DFT results

We ran r2SCAN meta-GGA on a (11-20)-oriented Sn2CuAu surface [No. 149] (3.7 Å film) and found that its ⟨d_NN⟩ is 2.635 Å, its height difference between the highest and lowest nuclei in the film is 2.657 Å and its minimum atomic pair distance r_min is 2.605 Å.
We ran DFT (PBEsol) on Ni substituting for Si in Ir4SiGe3 [R3] (1 in 4) and found that its length of lattice vector a is 6.810 Å, its lattice parameter c is 8.406 Å, its mean distance between the dopant and its 13 nearest neighbours is 2.788 Å and its volume change per atom is -0.144 %.
We ran DFT (PBEsol) on Mo3Nb3N4 [No. 99] and found that its length of lattice vector a is 3.021 Å and its lattice parameter c is 12.48 Å.
When an isolated sheet of Ga2TeS [No. 160] (2 layers) is calculated with HSE06@PBE, the theoretical minimum direct energy gap is 1.086 eV.
When B2 AgSc is calculated with rev-vdW-DF2, the density of states within about 0.2 eV of the Fermi energy is 0.867 states/eV per atom and the mean Fermi velocity ⟨v_F⟩ is 4.211 10⁵ m/s.
When a (010)-oriented GeSiO4 surface [No. 65] (12.4 Å film) is calculated with LAK, the ionization energy is 8.2 eV.
We ran DFT (PBEsol) on a neutral vacancy on the aluminum sublattice in AlLaO3 [No. 74] (40-atom cell, from the pure elements) and found that its E_form is 12.3 eV.
When tantalum at the tungsten position (site 2 of 4) in W4S5SeTe2 [No. 8] (12.5% Ta) is calculated with r2SCAN+D3(BJ), the length of lattice vector a is 26.22 Å, the unit-cell parameter b is 3.296 Å, the lattice parameter c is 5.706 Å, the mean distance between the dopant and its 6 nearest neighbours is 2.475 Å and the volume change per atom is 0.412 %.
We ran DFT (PBE) on BaNbSbO6 [P312] (remark: doubtful: the cell and its end members may not have kept one structure) and found that its E_mix (ref. BaSb2O6 and BaNb2O6, both P-31m) is 37.85 meV per atom.
When Ga3InO6 [No. 146] is calculated with SevenNet-l3i5 (machine-learned potential), the elastic constant C44 is 61.81 GPa, the isotropic Poisson ratio (VRH) is 0.322, the v_L (polycrystal) is 6.571 km s⁻¹, the transverse acoustic velocity v_T in polycrystalline form is 3.368 km s⁻¹ and the θ_D from elastic constants is 507.9 K.
When an isolated sheet of Bi2Sb4Te5Se4 is calculated with DFT (PBEsol) (remark: doubtful), the CBM depth below vacuum is 4.7 eV.
When AgCs2SbCl6 double perovskite is calculated with DFT (PBEsol), the length of lattice vector a is 10.57 Å. Measurements on it find a = 10.713 Å (powder X-ray diffraction).
When the (0001) surface of Rh3Al [P63/mmc] (4.3 Å film) is calculated with DFT-LDA (remark: doubtful), the density of states within about 0.2 eV of the Fermi energy is 1.713 states/eV per atom.
We ran DFT (PBEsol) on a (11-20)-oriented SnNiSb2 surface [No. 160] (8.4 Å film) and found that its surface energy γ is 0.1 J m-2.
When a (110)-oriented TaBiO4 surface [No. 141] (8.0 Å film) is calculated with revPBE, the CBM depth below vacuum is 4.2 eV.
When antimony at the selenium position in β-InSe (1 in 16) is calculated with PBEsol+D3(BJ) (remark: doubtful: it includes the strain energy of another functional's geometry), the energy of substitution is 1.9 eV.
We ran HSE06@PBE on an isolated sheet of m-GaTe (1 layer) and found that its theoretical band-gap energy is 2.0 eV. In experiments on GaTe (C2/m), the band gap is 1.67 eV (nanostructure, 4 layers, room-temperature photoluminescence peak).
When K4HgAsP [R3m] is calculated with DFT (PBEsol), the harmonic average of the effective mass of holes over crystal directions is 2.013 m₀, the highest Γ-point phonon frequency of the simulation cell is 326.0 cm-1 and the E_mix (ref. K4HgAs2 and K4HgP2, both R-3m) is 0.985 meV per atom.
When a (110)-oriented AlAs surface (8.1 Å film) is calculated with DFT (PBE), the CBM depth below vacuum is 4.2 eV. Measurements on AlAs (F-43m) find an electron affinity of 3.5 eV (300 K).
We ran vdW-DF-cx on an isolated sheet of ReMoS4 [No. 8] (2 layers) and found that its density of states within about 0.2 eV of the Fermi energy is 0.465 states/eV per atom.
We ran revPBE+D3(BJ) on an isolated sheet of MgSbS3 and found that its ionization energy is 6.6 eV.
We ran EAM (force field) on the (110) surface of Cu [Fm-3m] (18.9 Å film) and found that its surface energy γ is 1.5 J m-2. In the lab, Cu (Fm-3m) shows a mean surface energy of 1.72 J/m² (solid at melting point).
We ran PET-MAD-S 1.6+D3(BJ) (machine-learned potential) on AlGa3In2Y2N8 [No. 6] and found that its Voigt–Reuss–Hill shear modulus is 54.94 GPa, its Young's modulus (Voigt–Reuss–Hill average) is 146.6 GPa, its highest Γ-point phonon frequency of the simulation cell is 781.4 cm-1, its E_mix (ref. In4Ga3AlN8 and Y4Ga3AlN8, both Pm) is 25.52 meV per atom, its isotropic Poisson ratio (VRH) is 0.334 and its v_L (polycrystal) is 6.230 km s⁻¹.
When neutral interstitial magnesium in h-MgO (32-atom cell) is calculated with DFT (PBE), the theoretical largest energy gap near the Fermi level is 3.045 eV and the theoretical E_gap (HOMO-LUMO) is 0.000 eV. When undoped MgO (rock-salt, Fm-3m) is measured, the band gap is 7.8 eV (approximate).